HSE predicts that tetragonal CrF$_6$LiMn (space group P4$_2$nm) has a total magnetic moment per atom of 0.00 Bohr magnetons per atom. In experiments on CrF6LiMn (phase not stated), the saturation moment per atom is 0.456 μB (4.2 K).
r²SCAN+U gives tetragonal CrF$_3$ (space group P4$_2$/mnm) a calculated direct band gap of 3.60 eV.
r²SCAN gives hexagonal BSi$_3$V$_5$ (space group P6$_3$/mcm) an average volume per atom of 11.9 Å³/atom.
r²SCAN gives triclinic B$_{40}$Be$_7$C (space group P1) a formation energy of -0.08 eV/atom.
r²SCAN+rVV10 predicts that RbFe2P2 (space group I4/mmm) has a formation energy of -0.47 eV/atom.
r²SCAN+rVV10 gives trigonal Hf$_2$OSe$_3$ (space group P$\bar{3}$m1) a calculated VBM–CBM gap of 0.65 eV.
r²SCAN predicts that orthorhombic BrCs$_2$I$_5$Pd (space group Fmm2) has an average volume per atom of 41.3 Å³/atom.
r²SCAN gives rhombohedral CaMnO$_3$ (space group R$\bar{3}$) a formation energy of -2.57 eV/atom. As measured, CaMnO3 (Pnma) has a formation enthalpy of -1238 kJ/mol (powder).